DFT results

Compound  Space group  Case  Functional  Remark  Result  experiment
LN-type zinc metatitanate  -  -  r2SCAN meta-GGA  -  calculated E$_g$^dir 3.34 eV  ZnTiO3 (R-3): band gap 3.1 eV
Sr$_6$SnO$_8$  Fm$\bar{3}$m, #225  -  HSE06 hybrid DFT  -  calculated E$_g$^dir 4.07 eV; calculated density 4.95 g/cc; ΔE vs. competing phases 16 meV atom⁻¹  -
BeGa$_2$SnAs$_4$  I$\bar{4}$2m, #121  -  HSE06 hybrid DFT  -  calculated E$_g$^dir 1.55 eV; bandgap calculated with spin–orbit coupling (SOC) 1.40 eV  -
Ge$_3$TeSe$_2$  Pnma, #62  -  r2SCAN+rVV10  -  calculated E$_g$^dir 0.68 eV  -
thorium dinitride  Pa$\bar{3}$, #205  -  HSE06 hybrid DFT  -  calculated E$_g$^dir 3.24 eV  -
Pb$_3$Bi$_2$Te$_6$  C2/m, #12  -  HSE06 hybrid DFT  -  calculated E$_g$^dir 0.91 eV  -
CdSi7P2  I-4m2  -  HSE06 hybrid DFT  -  calculated E$_g$^dir 0.55 eV  -
α-cristobalite SiO2  P41212  -  HSE06 hybrid DFT  -  calculated E$_g$^dir 7.51 eV  SiO2 (P42/mnm): optical gap 8.75 eV (single crystal, 290 K, optical absorption threshold)
barium tritelluride  P$\bar{4}$2$_1$m, #113  -  r2SCANh  -  calculated E$_g$^dir 1.65 eV; calculated density 5.96 g/cc; ΔE vs. competing phases 7 meV atom⁻¹  -
yttrium molybdate  C2/c, #15  -  HSE06 hybrid DFT  -  calculated E$_g$^dir 4.68 eV; bandgap calculated with spin–orbit coupling (SOC) 4.63 eV  Y2Mo3O12 (phase not stated): optical gap 4.1 eV (undoped, sol-gel sample, absorbs water, optical absorption)
SnPbCaSe3  P3m1, trigonal  -  HSE06 hybrid DFT  -  calculated E$_g$^dir 1.01 eV  -
ordered SnTe$_{0.5}$Se$_{0.5}$  P2$_1$/c, #14  -  HSE06 hybrid DFT  -  calculated E$_g$^dir 1.24 eV  -
Ga$_2$Al$_3$B$_3$O$_{12}$  P2$_1$/c, #14  -  HSE06 hybrid DFT  -  calculated E$_g$^dir 6.51 eV  -
NaBi(CO$_3$)$_2$  Pmc2$_1$, #26  -  HSE06 hybrid DFT  -  calculated E$_g$^dir 5.15 eV  -
Ba$_2$GeO$_3$(TeO$_3$)  P2$_1$2$_1$2$_1$, #19  -  HSE06 hybrid DFT  -  calculated E$_g$^dir 3.96 eV; bandgap calculated with spin–orbit coupling (SOC) 3.96 eV; calculated density 5.21 g/cc; ΔE vs. competing phases 16 meV atom⁻¹  -
La$_2$GaAlO$_6$  R$\bar{3}$, #148  -  HSE06 hybrid DFT  -  calculated E$_g$^dir 5.96 eV; calculated density 6.92 g/cc; ΔE vs. competing phases 12 meV atom⁻¹  -
SiS2  I41/a  -  HSE06 hybrid DFT  -  calculated E$_g$^dir 4.38 eV; calculated density 1.69 g/cc; ΔE vs. competing phases -440 meV atom⁻¹  SiS2 (orthorhombic, Ibam): density 2.02 g/cm³
MoO3  P63/m  -  r2SCAN+U  -  calculated E$_g$^dir 3.43 eV  MoO3 (orthorhombic alpha-MoO3, Pnma): smallest direct gap 3.2 eV (nanostructure, diffuse reflectance spectroscopy)
Fe2RuTe6  P-31m  -  HSE06 hybrid DFT  -  calculated E$_g$^dir 0.76 eV  -
LiBi$_2$VO$_6$  R3, #146  -  r2SCAN meta-GGA  -  calculated E$_g$^dir 2.25 eV  -
(SF3)(BF4)  P23  -  HSE06+D3  -  calculated E$_g$^dir 7.74 eV; calculated density 2.02 g/cc; ΔE vs. competing phases 9 meV atom⁻¹  -
In$_4$Te$_2$S  Pnnm, #58  -  HSE06 hybrid DFT  -  calculated E$_g$^dir 0.47 eV  -
AlBO3  C2/c  -  r2SCAN meta-GGA  -  calculated E$_g$^dir 7.72 eV  -
CdIn6As4Se4  F-43m  -  r2SCAN+rVV10  -  calculated E$_g$^dir 0.31 eV  -
V$_3$SbO$_{10}$  Pc, #7  -  HSE06 hybrid DFT  -  calculated E$_g$^dir 3.10 eV  -
Mg$_2$PdH$_4$  Pnma, #62  without spin polarization  r2SCAN meta-GGA  -  calculated E$_g$^dir 1.46 eV  -
Cs$_2$TlP$_7$  Cc, #9  -  r2SCAN+rVV10  -  calculated E$_g$^dir 1.89 eV  -
InSbSe  Pm, #6  -  HSE06 hybrid DFT  -  calculated E$_g$^dir 1.67 eV  -
Ga$_5$As$_5$H$_5$I$_2$BrCl$_2$  Pmn2$_1$, #31  -  HSE06+D3  -  calculated E$_g$^dir 2.42 eV; bandgap calculated with spin–orbit coupling (SOC) 2.28 eV; calculated density 4.23 g/cc; ΔE vs. competing phases 43 meV atom⁻¹  -
beryllium dihydride  P4$_2$/mnm, #136  -  HSE06 hybrid DFT  -  calculated E$_g$^dir 5.71 eV  -
NdRhTe  F$\bar{4}$3m, #216  -  HSE06 hybrid DFT  4f levels left out  calculated E$_g$^dir 1.37 eV  -
ZnGaGeN$_3$  P2$_1$, #4  -  HSE06 hybrid DFT  -  calculated E$_g$^dir 3.10 eV; bandgap calculated with spin–orbit coupling (SOC) 3.10 eV  ZnGaGeN3 (alloy, P63mc): band gap 3.03 eV (diffuse reflectance)